Mg3Au5 intermetallic in No. 65
functional: r2SCAN
volume: 17.4 Å³/atom

NaCr5Se8 (sodium chromium selenide) in No. 2
functional: r2SCAN
volume: 20.7 Å³/atom

ScRh4Zn3 intermetallic in No. 229
functional: r2SCAN
volume: 14.0 Å³/atom

Ba2TiOF6 in Cc
functional: PBE
volume: 16.0 Å³/atom
expt.: volume 15.49 Å³/atom (diffraction)

RbBeAuS2 (rubidium beryllium gold sulfide) in No. 66
functional: HSEsol
volume: 22.4 Å³/atom

MgTe (magnesium telluride) in No. 223
functional: PBE
volume: 42.7 Å³/atom
expt.: MgTe (P63mc): volume 33.00 Å³/atom (diffraction)

LaRu3C (lanthanum ruthenium carbide) in No. 221
functional: PBE
volume: 15.1 Å³/atom

Ni2P2O7 in No. 162
functional: r²SCAN+U
volume: 11.7 Å³/atom
expt.: Ni2P2O7 (P21/c): volume 10.71 Å³/atom (diffraction)